Simulation summary

- MnCoGa2 (space group P4/mmm, tetragonal): r2SCAN magnetic moment 0.65 μB/atom [experiment: MnCoGa2 (Fm-3m): saturation moment per atom = 0.335 μB (5 K, magnetometry)]
- Dy2Co5B4 (space group Fmmm, orthorhombic): r2SCAN (remark: 4f moments left out) magnetic moment 0.04 μB/atom